Rb2PbNp2Se6 (No. 12) | r2SCAN+rVV10 | calculated Eg: 1.00 eV
Sr3UO2(TeO3)4 (No. 15) | HSE | calculated Eg: 3.71 eV
Cs2OsBr2F4 (No. 69) | HSE | calculated Eg: 1.91 eV
AgAuTe2 (No. 123) | r²SCAN | calculated Eg: 0.00 eV
Ba2Zr3O8 (No. 12) | HSE | calculated Eg: 5.46 eV
YBi2SbO8 (No. 65) | HSE | calculated Eg: 0.00 eV
Tl3LaCe2Se6 (C2/m) | HSE | calculated Eg: 2.10 eV
BeSeO3 (No. 61) | r²SCAN | calculated Eg: 5.09 eV
Cr2SbS2 (P21/m) | HSE | calculated Eg: 0.00 eV
MnGa2PoO8 (No. 65) | HSE | calculated Eg: 1.33 eV
LaZnAsO (No. 166) | HSE | calculated Eg: 1.66 eV; vs experiment: LaZnAsO (phase not stated): band gap 1.5 eV (approximate)
Y2Co2Ge2C (No. 12) | r²SCAN | calculated Eg: 0.00 eV
NaTl2InI4 (P2/m) | HSE | calculated Eg: 1.92 eV
Ca2LaSe3 (No. 164) | r2SCAN+rVV10 | calculated Eg: 0.00 eV
TlBeF3 (No. 62) | HSE | calculated Eg: 5.75 eV
LaMnN3 (Cmcm) | HSE | calculated Eg: 0.52 eV
TlBa2LaF8 (No. 119) | HSE | calculated Eg: 6.15 eV
tetragonal Sr2ZnMoO6 | GW (G0W0 from r2SCAN) | calculated Eg: 3.98 eV; vs experiment: band gap 2.7 eV (powder, diffuse reflectance)
Ba4RuRe2O12 (No. 166) | r²SCAN | calculated Eg: 0.54 eV
PtSe2Cl2 (No. 12) | HSE | calculated Eg: 1.54 eV
(H3O)2SiF6·2H2O (No. 14) | HSE | calculated Eg: 8.78 eV
Ti3Rh4Cu (No. 123) | r²SCAN | calculated Eg: 0.00 eV
Sr2Ag2BiSb (No. 187) | r2SCAN+rVV10 | calculated Eg: 0.00 eV
RuIr2 (No. 139) | HSE | calculated Eg: 0.00 eV
Ba4Sb6O19 (I23) | HSE | calculated Eg: 2.78 eV
ZrTiGa (No. 129) | r²SCAN | calculated Eg: 0.00 eV
KLu5Se8 (No. 12) | HSE | calculated Eg: 2.35 eV
Y2ZrIr2 (No. 71) | r²SCAN | calculated Eg: 0.00 eV
PdSe2O5 (No. 15) | HSE | calculated Eg: 2.86 eV
Lu2(CN2)3 (R32) | HSE | calculated Eg: 4.93 eV
K2PbP4O12 (No. 82) | HSE | calculated Eg: 6.65 eV
LiCo2O4 (P2/m) | HSE | calculated Eg: 2.40 eV